Formula; Space group; Theory; Volume [Å³ per atom]; measured
Sc3AlIn2N6; Pmm2; DFT (PBEsol); 11; -
LaTaN2O; Fmmm; MACE-MPA-0 (machine-learned potential); 13; -
In6Se5S; Cm; r²SCAN+D3(BJ); 29; -
Ta2VC3; No. 71; PET-MAD-S 1.6 (machine-learned potential); 10; -
CGeSi4; Imm2; DFT (PBEsol); 17; -
GaBSb2; No. 160; PET-OMAD-S (machine-learned potential); 23; -
GaB3P4; No. 215; DFT (PBEsol); 13; -
HfTi2VSi4; No. 47; DFT (PBEsol); 14; -
ferroelectric lithium niobate; -; DFT (PBE); 11; volume 10.62 Å³/atom (diffraction)
CoAlO3; No. 148; DFT (PBEsol); 8; -
C54 titanium disilicide; No. 70; PET-MAD-S 1.6 (machine-learned potential); 14; volume 14.14 Å³/atom (diffraction)
Hf2Te2HF3; Fmmm; DFT (PBEsol); 23; -
delta′-niobium nitride; No. 194; DFT (PBE); 11; volume 10.55 Å³/atom (diffraction)
lanthanum yttrium oxide (LaYO3); No. 156; DFT (PBEsol); 15; -
wurtzite silicon carbide; -; DFT (PBEsol); 10; volume 10.34 Å³/atom (diffraction)
half-Heusler TiPtGe; No. 216; DFT (r2SCAN); 18; -
Y2InGa9N12; P1; PET-OMat-S (machine-learned potential); 13; -
ZrNb2CN2; No. 12; DFT (PBEsol); 11; -
CsRbPtI6; No. 216; DFT (PBE); 45; -
ordered Cs0.75Rb1.25O; No. 8; SevenNet-l3i5+D3(BJ) (machine-learned potential); 33; -
MoSi3C4; No. 156; PET-OMat-S (machine-learned potential); 11; -
InGa2As3; No. 119; DFT (PBE); 26; -
palladium diarsenide (PdAs2); No. 205; MACE-MPA-0 (machine-learned potential); 19; volume 17.81 Å³/atom (diffraction)
Hg3Zn2CdS3Se3; No. 157; DFT (r2SCAN); 25; -
Sc2InAlO6; R3; MACE-MPA-0+D3(BJ) (machine-learned potential); 11; -
rubidium germanium chloride (RbGeCl3); No. 11; PET-OMAD-S (machine-learned potential); 30; volume 30.86 Å³/atom (diffraction)
double perovskite Ba2ScTaO6; No. 225; SevenNet-l3i5 (machine-learned potential); 14; -
ordered CdS0.75Se0.25; No. 156; PET-OMat-S (machine-learned potential); 27; -
TiVO4; No. 113; SevenNet-0 (machine-learned potential); 11; -
Al3N2P; Imm2; DFT (PBE); 13; -
VGeSi; No. 22; DFT (PBE); 14; -
indium monotelluride (InTe); No. 194; SevenNet-0+D3(BJ) (machine-learned potential); 36; InTe (Fm-3m): volume 29.22 Å³/atom (diffraction)